Calculated properties

α-Al2O3 [R-3c], -2.4% biaxial strain in the (0001) plane
functional: LDA
volume: 8.1 Å^3/atom
observed: unstrained Al2O3 (R-3c): volume 8.50 Å³/atom (diffraction)

cubic BZO
functional: AM05
remark: doubtful
directionally averaged hole effective mass (harmonic mean): 1.191 m_0

Al5PAs4 [R3m]
functional: PET-MAD-S 1.6 (machine-learned potential)
elastic tensor component C44: 36.07 GPa

Al2SnWO8 [Cm], +2.25% shear strain between [100] and [010]
functional: HSE06@PBE
theoretical Eg (direct): 3.947 eV

stannic oxide [I4/mmm]
functional: r2SCAN
volume: 29.5 Å^3/atom
observed: SnO2 (P42/mnm): volume 11.91 Å³/atom (diffraction)

GaY5N6 [Cm]
functional: r2SCAN
remark: doubtful: it includes the strain energy of another functional's geometry
formation energy from the elements: -1.55 eV per atom

Zn2SeTe [R3m]
functional: r2SCAN
a-axis lattice constant: 4.171 Å
lattice parameter c: 20.41 Å
density ρ: 5.465 g/cc
mean nearest-neighbour distance: 2.504 Å

Pb2ZrNbO6 [R3m]
functional: SevenNet-0 (machine-learned potential)
wavenumber of the lowest-lying optical phonon at the Brillouin zone centre (negative if imaginary): -49.66 cm-1

GaAl4Sb5 [R3m]
functional: PBEsol
remark: doubtful
low-frequency dielectric constant: 14.3

Hg2Sn [Fm-3m]
functional: r²SCAN+rVV10
formation energy from the elements: 0.12 eV per atom

Pt2PdNiSi4 [Pm], +2% uniaxial deformation along [001]
functional: PET-OMat-S (machine-learned potential)
volume: 14.6 Å^3/atom

InGaAl4As6 [C222], biaxially strained by +2.4% in the (001) plane
functional: r2SCAN
a-axis lattice constant: 5.888 Å
unit-cell parameter b: 17.60 Å
lattice parameter c: 5.615 Å
density ρ: 4.234 g/cc
mean nearest-neighbour distance: 2.493 Å
distance from indium to the closest atom in its first coordination shell: 2.628 Å

Mn2PI [Cm]
functional: r2SCAN
maximum local spin moment: 4.013 Bohr magnetons

HfZrN2 [P-6m2]
functional: LDA
remark: doubtful
mean Fermi speed: 4.850 10⁵ m/s

Li2SnGa2As [P3m1]
functional: PET-OMAD-S (machine-learned potential)
wavenumber of the lowest-lying optical phonon at the Brillouin zone centre (negative if imaginary): 68.93 cm-1

Ca2ZnO3 [Immm], biaxially strained by +2.4% in the (001) plane
functional: PBE
longest O–neighbour distance in the first coordination sphere: 2.439 Å
strain along the (001) plane normal: -1.355 %

HfSiC2 [P63mc]
functional: PBEsol
formation energy from the elements: -0.02 eV per atom

Re2CoSi [F-43m]
functional: PBE
net magnetization: 0.46 μB/atom

Sb4S3Se3 [Pm], +1% uniaxial deformation along [010]
functional: r²SCAN+D3(BJ)
a-axis lattice constant: 11.31 Å
unit-cell parameter b: 3.953 Å
lattice parameter c: 11.68 Å
density ρ: 5.216 g/cc
mean nearest-neighbour distance: 2.573 Å
distance from sulfur to the closest atom in its first coordination shell: 2.460 Å

NiAs-type molybdenum mononitride, +2.25% (10-10) biaxial strain, out-of-plane dimension fixed
functional: PBE
electronic DOS in a window of about ±0.2 eV centered on the Fermi energy: 0.524 states/eV per atom
mean Fermi speed: 6.386 10⁵ m/s
energy difference ΔE with respect to the unstrained lattice: 26.07 meV atom⁻¹
average in-plane stress (tensile positive): 17.74 GPa

scandium aluminate [R3c], +3% (0001) biaxial strain, out-of-plane dimension fixed
functional: HSEsol
theoretical Eg (direct): 6.404 eV

WMoSTe3 [Imm2], biaxially strained by -3% in the (010) plane
functional: rev-vdW-DF2
volume: 22.8 Å^3/atom

CdMg2ZnS3Se [Cm], biaxially strained by -1.2% in the (001) plane
functional: PBEsol
volume: 22.8 Å^3/atom

GeSiN2O [P21], +1.5% (100) biaxial strain, out-of-plane dimension fixed
functional: PBE
mean nearest-neighbour distance: 1.714 Å
distance from germanium to the closest atom in its first coordination shell: 1.784 Å
longest Ge–neighbour distance in the first coordination sphere: 1.860 Å

Al4C2Sn [R3m], 4 GPa
functional: LDA
electronic DOS in a window of about ±0.2 eV centered on the Fermi energy: 0.221 states/eV per atom

SnHgSeTe [R3m]
functional: r²SCAN+SOC
electronic DOS in a window of about ±0.2 eV centered on the Fermi energy: 0.400 states/eV per atom
mean Fermi speed: 7.406 10⁵ m/s

SnGe3 [P-3m1], biaxially strained by +0.8% in the (0001) plane
functional: PBEsol
a-axis lattice constant: 4.195 Å
lattice parameter c: 13.65 Å
density ρ: 5.373 g/cc
mean nearest-neighbour distance: 2.506 Å
distance from germanium to the closest atom in its first coordination shell: 2.460 Å
longest Ge–neighbour distance in the first coordination sphere: 2.604 Å

molybdenum(IV) sulfide, 2D sheet
functional: PBEsol
mean nearest-neighbour distance: 2.391 Å
z_max − z_min of the atomic positions: 3.117 Å
a-axis lattice constant: 3.141 Å
average S-site bond length (3 nearest neighbors): 2.391 Å

B3PSb2 [P3m1]
functional: PBEsol+D3(BJ)
remark: doubtful: it includes the strain energy of another functional's geometry
formation energy from the elements: 0.21 eV per atom

TaW [Cmmm], -3% uniaxial strain along [100]
functional: PBEsol
longest W–neighbour distance in the first coordination sphere: 2.781 Å
average lateral strain: 1.042 %

Sr2FeI6 [Fm-3m]
functional: PBE
volume: 36.2 Å^3/atom

Mo2SiGe3 [Pm], biaxially strained by +2% in the (001) plane
functional: PBEsol
electronic DOS in a window of about ±0.4 eV centered on the Fermi energy: 0.137 states/eV per atom
energy difference ΔE with respect to the unstrained lattice: 13.09 meV atom⁻¹
average in-plane stress (tensile positive): 6.859 GPa